DFT results

Compound & Space group & System & Theory & Remark & Result & expt. \\
\hline
potassium hexafluorobismuthate & P4$_{2}$/mcm & - & GGA-PBE & - & volume 19.4 Å³/atom & KBiF6 (P-4c2): volume 17.33 Å³/atom (diffraction) \\
Ti$_2$Cl$_3$I$_3$ & No. 6 & - & HSEsol & - & net magnetic moment 0.00 μB/atom & - \\
NbLiO$_3$ & No. 12 & - & SevenNet-l3i5 (machine-learned potential) & - & formation energy -2.44 eV/atom & NbLiO3 (rhombohedral, R3c): formation enthalpy -1342 kJ/mol (powder, 298 K, oxide melt solution calorimetry with thermochemical cycle) \\
Ag2Se & I4/mmm & +1% biaxial strain in the (001) plane & GGA-PBE & without LO-TO splitting & highest zone-center phonon frequency 74 cm-1 & - \\
Hf$_4$CN$_3$ & No. 65 & +1.5% axial strain in the [010] direction & GGA-PBEsol & - & density of states within about 0.2 eV of the Fermi level 0.242 states/eV per atom; uniaxial stress, positive in tension 7.786 GPa & - \\
In$_4$CdMgTe$_8$ & No. 216 & - & PBEsol+D3(BJ) & - & density of states within about 0.4 eV of the Fermi level 0.134 states/eV per atom & - \\
Ti$_8$CaSr$_7$O$_{24}$ & No. 221 & biaxial ε$_∥$ = +1%, (111) plane & rigid-ion Morse (force field) & - & volume 12.2 Å³/atom & - \\
GaInAg$_4$La$_2$ & No. 166 & - & PET-MAD-S 1.6 (machine-learned potential) & - & elastic constant C11 62.19 GPa; elastic constant C12 71.33 GPa; elastic constant C13 60.27 GPa; elastic constant C33 79.98 GPa; elastic constant C44 0.58 GPa & - \\